Simulation summary

When Na2NiSnTe4 (I-4) is calculated with r2SCAN meta-GGA, the density is 4.891 g/cm³, the mean distance to the nearest neighbour is 2.704 Å, the lattice constant a is 7.590 Å, the lattice constant c is 8.648 Å and the mean distance from the Ni site to its 4 nearest neighbours is 2.478 Å.
When Hf3S2Se3Te (P3m1, No. 156) is calculated with r2SCAN+rVV10 (remark: without LO-TO splitting), the top optical phonon is 303 cm⁻¹.
We ran GGA-PBEsol on tantalum niobium tungsten carbide (TaNb3W2C3) (P3m1, No. 156) and found that its density of states within about 0.2 eV of the Fermi level is 0.387 states/eV per atom, its shear modulus (Hill average) is 145.3 GPa, its Young's modulus (Hill average) is 369.9 GPa, its elastic constant C11 is 493.5 GPa, its elastic constant C12 is 148.9 GPa and its elastic constant C13 is 164.2 GPa.
When GeC (P42/mnm, No. 136) is calculated with GAM, the lowest optical phonon at the zone centre (negative if imaginary) is 148.2 cm⁻¹.
When In3IrAu2 intermetallic (P4/mmm, No. 123) is calculated with rMS-RPBEl, the density of states within about 0.2 eV of the Fermi level is 0.364 states/eV per atom.
When SrMgZnGa2 (I-4m2) (+0.75% biaxial strain in the (110) plane) is calculated with r2SCAN+SOC, the density of states within about 0.2 eV of the Fermi level is 0.405 states/eV per atom, the energy relative to the unstrained cell is 0.780 meV/atom and the mean in-plane stress, positive in tension is 0.766 GPa.
We ran HSE06+D3(BJ) on HfSnS2Te2 (P3m1) (+1% uniaxial strain along [11-20]) and found that its volume is 25.6 Å³ per atom.
We ran r2SCAN meta-GGA on BeHF (I212121) (-1% biaxial strain in the (100) plane) and found that its energy relative to the unstrained cell is 0.463 meV/atom and its mean in-plane stress, positive in tension is -0.727 GPa.
When In5P3AsSb (Cm) is calculated with DFT-LDA, the volume is 27.0 Å³ per atom.
We ran TM on scandium aluminum nitride (ScAlN2) (R3m, No. 160) and found that its energy of formation is -1.41 eV per atom.
When ThHfSi2O8 (I-4m2, No. 119) is calculated with r2SCAN meta-GGA, the density is 6.819 g/cm³, the mean distance to the nearest neighbour is 1.738 Å, the lattice constant a is 6.877 Å, the lattice constant c is 6.123 Å, the mean distance from Th to its 8 nearest neighbours is 2.369 Å and the mean distance from Hf to its 8 nearest neighbours is 2.234 Å.
When aluminum carbide (Al2C) (P-3m1, No. 164) is calculated with HSE06+D3(BJ), the volume is 11.8 Å³ per atom.
We ran AK13 on CsRbMg2Cl6 (Fm-3m) and found that its calculated band gap is 6.67 eV.
We ran HSE06 hybrid DFT on BaSrAu4 intermetallic (Immm, No. 71) and found that its energy of formation is -0.70 eV per atom.
We ran HSE06 hybrid DFT on Heusler AlRu2Nb (under biaxial strain of +1% in the (001) plane) and found that its volume is 14.6 Å³ per atom. Measurements on unstrained AlRu2Nb (Fm-3m) find a volume of 14.43 Å³/atom (diffraction).
When LaSn2Sb (P4/mmm) is calculated with MACE-MPA-0 (machine-learned potential), the lowest optical phonon at the zone centre (negative if imaginary) is 56.66 cm⁻¹.